First-principles data

r²SCAN gives Sr2FeIr4Ge3 [P-4m2] (+1.5% uniaxial strain along [110]) a net magnetization of 0.37 μB/atom.

r²SCAN gives BaCoC₂O₆ [R3̄m, #166] (alternating spin-up and spin-down (0001) planes) a net magnetization of 0.00 μB/atom.

PBEsol predicts that AgMnInTe₃ [Cm, #8] (spin spiral with a rotation angle of 120°) has a net magnetization of 0.00 μB/atom.

PBEsol predicts that Ru₂Co₄Ni [R3m, #160] has a net magnetization of 0.86 μB/atom.

r²SCAN gives Ti₃MoRu₃Co [P4mm, #99] (+1% (100) biaxial strain) a net magnetization of 0.26 μB/atom.

PBEsol gives Pt₇Ni [I4/mmm, #139] (remark: not the ground state) a net magnetization of 0.00 μB/atom.

rVV10 gives RePtS₃Se [P3m1, #156] (lattice fixed to that of TaPtS₃Se) a net magnetization of 0.15 μB/atom.

WC predicts that MoCoPt2 [P4/mmm] has a net magnetization of 0.25 μB/atom.

r²SCAN predicts that Zr₂CoAs₂ [P6₃/mmc, #194] has a net magnetization of 0.18 μB/atom.

PBEsol gives MoRuIrO6 [P-3m1] a net magnetization of 0.21 μB/atom.

PBEsol predicts that MnGaAl₃ [Imma, #74] (alternating spin-up and spin-down (110) planes) has a net magnetization of 0.00 μB/atom.

r2SCAN+rVV10 gives CrHfCN [Imma, #74] a net magnetization of 0.68 μB/atom.

HSE06+D3(BJ) gives TiV₃Te₈ [R3̄m, #166] (up-up-down magnetic order) a net magnetization of 0.12 μB/atom.

PBEsol gives CoNiCu [I4mm, #107] a net magnetization of 0.71 μB/atom.

MS0 gives ScTi2NiO6 [R3] a net magnetization of 0.30 μB/atom.

HISS gives ZrVS₄ [P3̄m1, #164] a net magnetization of 0.17 μB/atom.

LDA predicts that UPt₂Sn [P6₃/mmc, #194] (+2.4% (0001) biaxial strain) has a net magnetization of 0.25 μB/atom.

PBEsol0 gives FeGaI₆ [Cm, #8] a net magnetization of 0.62 μB/atom.

LDA gives MnCd₂ [P4/mmm, #123] (lattice fixed to that of MnAl₂) a net magnetization of 0.63 μB/atom.

PBEsol predicts that VMnCoNi [Pmmm, #47] (remark: doubtful) has a net magnetization of 0.39 μB/atom.

r²SCAN predicts that MnHg₃Se₄ [P4̄3m, #215] (alternating spin-up and spin-down (111) planes) has a net magnetization of 0.00 μB/atom.

N12 predicts that Li₂GaMnSe₄ [P2/m, #10] (alternating spin-up and spin-down (100) planes) has a net magnetization of 0.00 μB/atom.

HSEsol predicts that KNiGaF6 [P312] (spins parallel) has a net magnetization of 0.22 μB/atom.

r²SCAN gives Cs2MnF5 [P4/mmm] (+1.5% biaxial strain in the (001) plane, other dimensions held) (remark: not the ground state) a net magnetization of 0.50 μB/atom.

BEEF-vdW predicts that Au₅Ni₄ [C2/m, #12] (FM ordering) (remark: doubtful) has a net magnetization of 0.12 μB/atom.

HISS gives Ta3MoO8 [I4/mmm] a net magnetization of 0.42 μB/atom.

PBEsol predicts that GaFeTa₂O₈ [Cm, #8] has a net magnetization of 0.42 μB/atom.

HSE06 gives Ta₂Co₆B [Fm3̄m, #225] (FM ordering) a net magnetization of 0.35 μB/atom.

r²SCAN gives GdCu2 [Imma] (+3% biaxial strain in the (001) plane) a net magnetization of 2.47 μB/atom.

PBEsol gives Cr₄N₃ [I4/mmm, #139] (remark: doubtful) a net magnetization of 0.22 μB/atom.

WC gives HfCrRuAl [F-43m] (+2.4% biaxial strain in the (111) plane) (remark: doubtful: the k-mesh, or the interpolation on it, may be too coarse) a net magnetization of 0.75 μB/atom.

PBEsol gives VI3 [C2/m] a net magnetization of 0.50 μB/atom. In the lab, VI3 (R-3) shows a saturation moment per atom of 0.3 μB (magnetization).